Computed values

Within PBEsol0, TaRhPb [No. 216] is found to have a computed band gap of 2.3 eV.
Within r²SCAN, LaCu₂Zn₂B [No. 123] is found to have a computed band gap of 0.0 eV.
Within HSE12s, Cu₂Al₃ [No. 164] (keeping the Pt₂Al₃ lattice) is found to have a density of states within about 0.2 eV of the Fermi level of 0.256 states/eV per atom.
Y₂Rh₃Cu [No. 166] was studied in OFR2 (remark: doubtful: it includes the strain energy of another functional's geometry), where its energy of formation equals -0.6 eV/atom.
Within PET-OMat-S (machine-learned potential), CoRu₃Pd₄Si₄ [No. 121] is found to have a volume of 14 Å³/atom.
GaAlSe₃ [No. 155] was studied in rMGGAC (remark: doubtful), where its mean electron mass equals 0.13 m_e.
ordered CsAuSe₀.₅Te₀.₂₅S₀.₂₅ [No. 44] was studied in r²SCAN, where its mean electron mass equals 0.41 m_e.
Experimentally, unstrained CuGaO2 (R-3m) has a band gap of 2.55 eV (powder, optical absorption). Within HISS, delafossite copper gallium oxide [No. 166] (under uniaxial strain of +1.6% in the [0001] direction) is found to have a computed band gap of 3.3 eV.
Experimentally, TaGe2 (P6222) has a resistivity of 35 μΩ cm (CrSi2 type, 298 K). C40 tantalum digermanide was studied in GGA-PBEsol, where its phonon-limited resistivity at 300 K equals 42 μΩ cm.
LN-type zinc metatitanate (under uniaxial strain of -0.8% in the [11̄00] direction) was studied in GGA-PBEsol (remark: without LO-TO splitting), where its top optical phonon equals 769 cm-1.
Cd2C3 [C2/m] was studied in r²SCAN, where its energy of formation equals 0.8 eV/atom.
Ge₇C [No. 8] was studied in HSE, where its density of states within about 0.2 eV of the Fermi level equals 0.070 states/eV per atom.
Measurements on WB2 (P63/mmc) find a band gap of 0 eV (metallic, no gap). ω-tungsten diboride was studied in r2SCAN+SOC, where its computed band gap equals 0.0 eV.
zircon-type calcium chromate was studied in mBEEF, where its computed smallest direct gap equals 2.447 eV.
Within PET-OMat-S (machine-learned potential), Pd₅Ag [No. 123] (remark: without LO-TO splitting) is found to have a top optical phonon of 201 cm-1.
zirconium trisulfide [No. 11] (under uniaxial strain of -2% in the [100] direction) was studied in r2SCAN+D3(BJ), where its lowest optical phonon at the zone centre (negative if imaginary) equals 82.12 cm⁻¹.